VNb3O8 in C222, no. 21; DFT-PBE; calculated band gap 0.0 eV
IrSn2 in Fm-3m; DFT-PBEsol; volume 21 Å³/atom [experimental value: volume 21.22 Å³/atom (diffraction)]
RuAl2 in I4/mmm, -1% uniaxial strain along [100]; MACE-MPA-0 (machine-learned potential); energy relative to the unstrained cell 0.905 meV/atom; uniaxial stress, positive in tension -2.138 GPa
Mn2Fe in P-3m1, no. 164; PET-OMat-S (machine-learned potential) (remark: without LO-TO splitting); highest zone-center phonon 222 cm-1
SnTiS2Se2, atomically thin sheet; DFT (LDA); mean distance to the nearest neighbour 2.479 Å; height between the outermost atoms 3.162 Å; lattice constant a 3.483 Å; lattice constant b 6.318 Å; mean distance from the Ti site to its 6 nearest neighbours 2.500 Å
FeZr6Te2 in P-62m, no. 189, under biaxial strain of -1.5% in the (0001) plane; DFT-PBE; calculated band gap 0.0 eV
PbLaFe2O6 in R32; DFT-PBEsol; formation energy -1.9 eV/atom
MoW5AlTa in R3m, no. 160; DFT-PBEsol; formation energy 0.0 eV/atom
Mn2FeAuO6 in R3, no. 146; SevenNet-l3i5 (machine-learned potential); elastic constant C44 23.84 GPa; Poisson's ratio (Hill average) 0.402; longitudinal speed of sound in a polycrystal 5.292 km/s; transverse speed of sound in a polycrystal 2.143 km/s; elastic Debye temperature 324.2 K
In4P2BiSb in R3m, no. 160; DFT-r2SCAN; calculated band gap 0.0 eV
tetragonal MoSi2, external pressure of 6 GPa; DFT-PBEsol; lattice constant a 3.165 Å; lattice constant c 7.771 Å; density 6.492 g/cm³; mean distance to the nearest neighbour 2.574 Å; shortest distance from Mo to its first shell of neighbours 2.581 Å; longest distance from Mo to its first shell of neighbours 2.600 Å [experimental value: MoSi2 (I4/mmm) at ambient pressure: density 6.3 g/cm³ (theoretical (full) density); MoSi2 (MoSi2 type, I4/mmm) at ambient pressure: a = 3.203, c = 7.855 Å]
ordered In0.5Al0.5BN2 in P3m1, no. 156; PBE0@PBE; calculated smallest direct gap 2.525 eV